We ran PBE+D3(BJ) on W2S3Se (P3m1, no. 156) (at 4.5 GPa) and found that its lattice constant a is 3.146 Å, its lattice constant c is 11.81 Å, its mass density is 8.900 g cm⁻³, its nearest-neighbor distance averaged over all atoms is 2.416 Å, its shortest W–X distance (X in the first shell) is 2.392 Å and its first-shell W bond distance (max.) is 2.514 Å.
We ran PBE on LiScZn4Ge4 (P4mm, no. 99) (remark: doubtful: it includes the strain energy of another functional's geometry) and found that its ΔE_f is -0.10 eV per atom.
When La2FeAlO6 (P4/mmm) is calculated with PBEsol, the atomic volume is 10.9 Å^3/atom.
We ran LDA on InGaAsSb (R3m, no. 160) (-0.75% uniaxial strain along [11-20]) and found that its atomic volume is 27.6 Å^3/atom.
We ran PET-OMat-S (machine-learned potential) on ZrTiSi2 (Pmn21, no. 31) (-3% uniaxial strain along [100]) and found that its atomic volume is 16.2 Å^3/atom.
When Zn6S4SeTe (P3m1, no. 156) is calculated with PBEsol, the ΔE_f is -0.69 eV per atom.
Measurements on unstrained AlAsO4 (P3121) find a volume of 13.68 Å³/atom (diffraction). When quartz-type aluminum arsenate (+4.5% biaxial strain in the (0001) plane) is calculated with PBEsol, the atomic volume is 14.9 Å^3/atom.
When K3CoTi7O17 (Cm, no. 8) is calculated with PBE+U, the atomic volume is 12.9 Å^3/atom.